monoclinic Au8Li3 [#12] was studied in SevenNet-0 (machine-learned potential), where its bulk modulus equals 95 GPa.
Within DFT (PBEsol), monoclinic CdAg2SiS2Se2 [#5] (+0.8% biaxial strain in the (001) plane) is found to have a volume of 23.3 Å³ per atom.
rhombohedral Al4B3N3As4 [#160] was studied in PET-MAD-S 1.6 (machine-learned potential), where its lowest optical phonon at the zone centre (negative if imaginary) equals -29.02 cm⁻¹.
AsF3 [Ama2] was studied in rev-vdW-DF2, where its onset of strong absorption (10 per μm) equals 5.517 eV, its reflectance at 589 nm equals 6.385 %, its refractive index at 589 nm equals 1.676, its extinction coefficient at 589 nm equals 0.000, its refractive index at 193 nm equals 1.524 and its extinction coefficient at 193 nm equals 0.969.
Within SevenNet-0 (machine-learned potential), 1T-tantalum(IV) sulfide [#164] (remark: doubtful: it includes the strain energy of another functional's geometry) is found to have a formation energy of -1.03 eV per atom. Experiment gives TaS2 (phase not stated) a formation enthalpy of -354 kJ/mol, or -1.223 eV/atom (298.15 K).
Within r²SCAN+D3(BJ), monoclinic C4H4Br2HgN2 [#15] is found to have a calculated smallest direct gap of 2.394 eV.
Within DFT (PBEsol), tetragonal Ni3Pt12Co [#123] (on the lattice of CoPt12Pd3) is found to have a mean distance to the nearest neighbour of 2.742 Å and a mean distance from the Ni site to its 12 nearest neighbours of 2.747 Å.
monoclinic ordered Zn2Sn0.5Ge0.5O4 [#12] was studied in DFT (r2SCAN), where its volume equals 11.1 Å³ per atom.
Within HSE06+D3, orthorhombic POCl3 [#31] (at 1.5 GPa) is found to have a volume of 25.1 Å³ per atom.
orthorhombic ScMg2SbN4 [#31] was studied in hybrid DFT (HSE06), where its calculated smallest direct gap equals 3.661 eV.
Within MACE-MPA-0 (machine-learned potential), orthorhombic VTa7 [#47] (remark: without LO-TO splitting) is found to have a highest zone-center phonon frequency of 174 cm⁻¹.
Within PET-OMat-S (machine-learned potential), chalcopyrite zinc silicon phosphide [#122] (-2.4% biaxial strain in the (110) plane, other dimensions held) is found to have an energy relative to the unstrained cell of 15.08 meV/atom and a mean in-plane stress, positive in tension of -5.512 GPa.
Within rMS-RPBEl, monoclinic silicon [#12] (+2.4% biaxial strain in the (010) plane) (remark: doubtful: the k-points may have missed a band edge, or a crossing of bands) is found to have a mean electron effective mass of 0.32 electron masses. As measured, unstrained Si (phase not stated) has an electron mass of 0.19 m_e (lowest value of the anisotropic mass).
orthorhombic AlPtCoTi [#51] (+1.5% uniaxial strain along [010], other dimensions held) was studied in vdW-DF-C09, where its density of states within about 0.2 eV of the Fermi level equals 0.710 states/eV per atom.
Within SG4, cubic HgNiC6N6 [#225] (remark: without LO-TO splitting) is found to have a highest zone-center phonon frequency of 2284 cm⁻¹.
Within DFT (PBEsol), tetragonal CoCu2Sr2O2S2 [#139] is found to have a lattice constant a of 3.797 Å, a lattice constant c of 18.67 Å, a density of 5.642 g/cm³ and a mean distance to the nearest neighbour of 2.261 Å. In the lab, it shows a = 3.991, c = 17.716 Å (298 K, time-of-flight neutron powder diffraction).
Within hybrid DFT (HSE06), cubic VKCl6 [#216] (+1% uniaxial strain along [111]) is found to have a lattice constant a of 9.896 Å, a density of 2.075 g/cm³, a mean distance to the nearest neighbour of 2.402 Å, a shortest distance from K to its first shell of neighbours of 3.491 Å, a longest distance from K to its first shell of neighbours of 3.522 Å and a mean transverse strain of -0.298 %.
Within DFT (r2SCAN), trigonal MgRaPH [#156] is found to have a hole mass (harmonic mean over directions) of 0.851 m_e, a shear modulus (Hill average) of 27.96 GPa, a Young's modulus (Hill average) of 68.97 GPa, an elastic constant C11 of 96.73 GPa and an elastic constant C12 of 37.74 GPa.
tetragonal ZnNiMn2C [#123] (spins up-up-down) was studied in BEEF-vdW, where its calculated band gap equals 0.00 eV.
orthorhombic Ru2La2MgLiSi4 [#21] (-1.5% biaxial strain in the (001) plane) was studied in DFT (LDA), where its density of states within about 0.2 eV of the Fermi level equals 0.732 states/eV per atom.
Hf2Ti2NbN5 [R-3m] (+2.4% biaxial strain in the (0001) plane) was studied in hybrid DFT (HSE06), where its calculated band gap equals 0.00 eV.
Within mTASK, A15 SnV3 is found to have a calculated band gap of 0.00 eV. Experimentally, it has a band gap of 0 eV (a metal, no gap).
tetragonal PtRh6Cr [#123] was studied in DFT (PBEsol), where its volume equals 13.4 Å³ per atom.
Within r²SCANh, orthorhombic bismuth oxysulfide [#58] (+1.5% biaxial strain in the (100) plane) is found to have a calculated smallest direct gap of 2.121 eV.
Co2Fe5Pd3 [P2/m] was studied in hybrid DFT (HSE06), where its density of states within about 0.2 eV of the Fermi level equals 0.198 states/eV per atom, its spin polarisation near the Fermi level equals 5.48 % and its largest spin moment on one atom equals 3.566 μB.
Within GFN1-xTB (tight binding), SiGe7 [Cm] is found to have a volume of 24.0 Å³ per atom.
Within hybrid DFT (HSE06), monoclinic GaB3NPAs2 [#8] is found to have a mean electron effective mass of 0.40 electron masses.
MnAu6Ag2 [C2/m] (+1.2% biaxial strain in the (100) plane) was studied in DFT (LDA), where its net magnetic moment equals 0.47 μB per atom.
LaRu2GeSi [I4mm] (+0.75% biaxial strain in the (001) plane) was studied in DFT (PBEsol), where its calculated band gap equals 0.00 eV.
Within DFT (PBEsol), RbMnP [P4/nmm] is found to have a density of states within about 0.2 eV of the Fermi level of 0.812 states/eV per atom, a spin polarisation near the Fermi level of -50.79 %, a largest spin moment on one atom of 1.664 μB, a magnetocrystalline anisotropy (positive for an easy axis) of 0.057 meV/atom, a magnetocrystalline anisotropy per volume (positive for an easy axis) of 0.344 MJ/m³ and an orbital moment of the most magnetic element of 0.028 μB. Measurements on it find an ordered moment of 3.87 μB (powder, for Mn, 12.5 K, neutron diffraction).
Within SevenNet-l3i5 (machine-learned potential), MoPd7 [P-6m2] is found to have a shear modulus (Hill average) of 46.70 GPa, a Young's modulus (Hill average) of 128.6 GPa, an elastic constant C11 of 240.1 GPa, an elastic constant C12 of 153.6 GPa, an elastic constant C13 of 126.9 GPa and an elastic constant C33 of 279.7 GPa.
monoclinic AuFeSb4 [#10] (+3% biaxial strain in the (001) plane, other dimensions held) was studied in DFT (PBEsol), where its calculated band gap equals 0.00 eV.